Calculated properties

We ran PBEsol on the (110) face of orthorhombic MnCo3 (Pmmm) (t_film = 8.1 Å) and found that its DOS within ~0.2 eV of E_F is 1.425 states/eV per atom, its spin polarisation of the electronic states near the Fermi level is -23.64 % and its largest atomic spin magnetic moment is 3.533 μ_B.
When O substituting for N (site 1 of 2) in beta-trisilicon tetranitride (P6_3/m) (site fraction 1/24) is calculated with r²SCAN+rVV10 (remark: doubtful), the substitutional energy is 1.55 eV.
When Mn substituting for Ti (site 2 of 3) in Ti3WAl8 (Amm2) (1 in 9) is calculated with PBE (remark: doubtful: it includes the strain energy of another functional's geometry), the substitutional energy is 1.09 eV.
When cubic cadmium(II) selenide (F-43m) is calculated with LDA, the v_L (polycrystal) is 3.717 km s⁻¹, the shear sound speed (polycrystalline) is 1.685 km s⁻¹ and the Θ_D (elastic) is 187.8 K. Experiment gives CdSe (P63mc) a longitudinal speed of sound of 3.68 km/s (polycrystal, 295 K, ultrasonic pulse-echo), a transverse speed of sound of 1.59 km/s and a Debye temperature of 181 K.